First-principles data

| Formula | Space group | Case | Functional | Remark | Result | experiment |
|---|---|---|---|---|---|---|
| ScAlSi2O7 | C2 | +1.5% biaxial strain in the (100) plane | HSE06 | - | calculated energy gap 6.5 eV | - |
| Nb2FeCo3 | P63/mmc, #194 | - | SCAN | - | N(E) within ~0.4 eV of E_F 1.143 states/eV per atom; degree of spin polarisation around E_F -5.53 %; largest on-site spin moment 2.693 μB | - |
| CrCoSi | Pnma, #62 | - | PBE | - | atomic volume 12 Å^3/atom | - |
| Mg2CeCu9 | P63/mmc, #194 | -1% biaxial strain in the (11-20) plane | MACE-MPA-0 (machine-learned potential) | - | atomic volume 15 Å^3/atom | - |
| HfAsI | P3m1, #156 | -2% biaxial strain in the (0001) plane | PBE+D3(BJ) | without LO-TO splitting | ω_max(Γ) 224 cm^-1 | - |
| ilmenite-type MgSnO3 | R-3, #148 | - | HSE06@PBE | - | calculated energy gap 4.1 eV | MgSnO3 (phase not stated): optical gap = 3.38 eV (film, direct allowed, spray-deposited from 1:1 Mg:Sn solution, annealed at 500 C, Tauc plot) |
| VN | P-6m2, #187 | on the lattice of TaN | vdW-DF-cx | doubtful | N(E) within ~0.2 eV of E_F 0.183 states/eV per atom | - |
| MgZn2O3 | Cmc21, #36 | - | LDA | - | harmonic mean of the directional hole effective masses 0.766 m_0 | - |
| MgVPI | P4/mmm | - | PBE | - | E_form -0.1 eV/atom | - |
| In2GaAlP4 | R3m | -1.2% uniaxial strain along [11-20] | PET-MAD-S 1.6+D3(BJ) (machine-learned potential) | - | total energy per atom referenced to zero strain 1.006 meV/atom; applied uniaxial stress (σ > 0 for tension) -1.201 GPa | - |
| Ge2N2O | Cc, #9 | +0.5% uniaxial strain along [010] | CHGNet 0.3.0 (machine-learned potential) | - | atomic volume 14 Å^3/atom | unstrained Ge2N2O (Cmc21): volume = 13.68 Å³/atom (diffraction) |
| ordered Mg0.5Cd0.5Te | P-4m2, #115 | -1.6% uniaxial strain along [001] | HSE06@PBE | - | calculated minimum direct band gap 2.081 eV | - |
| Pb3STe2 | I4/mmm, #139 | +2.4% uniaxial strain along [001] | PBEsol | - | atomic volume 32 Å^3/atom | - |
| WMo3Te8 | Imm2 | +1% biaxial strain in the (010) plane | rev-vdW-DF2 | - | cell parameter a 3.570 Å; b-axis length 27.99 Å; lattice parameter c 6.184 Å; density 8.019 g cm⁻³; avg. NN distance r_NN 2.739 Å; minimum first-shell distance around Te 2.738 Å | - |
| Sr2ZnN2 | I4/mmm, #139 | - | optB88-vdW | - | calculated energy gap 0.8 eV | - |
| In2GaAl2Sb5 | Cm, #8 | -3% biaxial strain in the (001) plane | r2SCAN | - | harmonic mean of the directional hole effective masses 0.132 m_0; total energy per atom referenced to zero strain 16.84 meV/atom; mean in-plane normal stress in the tension-positive convention -2.920 GPa | - |
| cubic perovskite CsCdF3 | Pm-3m, #221 | - | PBE | - | calculated energy gap 3.3 eV | - |
| Sr2MnO4 | I4/mmm | - | PBEsol | - | E_form -2.6 eV/atom | - |
| HfPtSi2 | Pmn21, #31 | - | PET-MAD-S 1.6 (machine-learned potential) | - | minimum optical phonon frequency ω_min at the Γ point (imaginary modes negative) 75.53 cm^-1 | - |
| Sr6CGeO2 | Imm2, #44 | - | TPSS | - | calculated minimum direct band gap 0.833 eV | - |
| Ba2ZnMoO6 | Fm-3m | - | MACE-MPA-0 (machine-learned potential) | without LO-TO splitting | ω_max(Γ) 735 cm^-1 | highest zone-centre phonon = 785 cm⁻¹ (powder, Raman) |
| Mg2SiGeN4 | Pc, #7 | - | PBEsol | - | minimum first-shell distance around Mg 2.061 Å; longest Mg bond length in the first coordination shell 2.114 Å | - |
| L12 LuAl3 | - | - | PBE | - | N(E) within ~0.2 eV of E_F 0.355 states/eV per atom; Voigt–Reuss–Hill shear modulus 61.41 GPa; VRH Young's modulus 146.5 GPa; elastic constant C11 157.9 GPa; elastic constant C12 40.32 GPa; elastic constant C44 63.22 GPa | - |
| RbScTi2O6 | I-42m, #121 | at 5 GPa | PBEsol | - | effective mass of electrons 1.26 m_0 | - |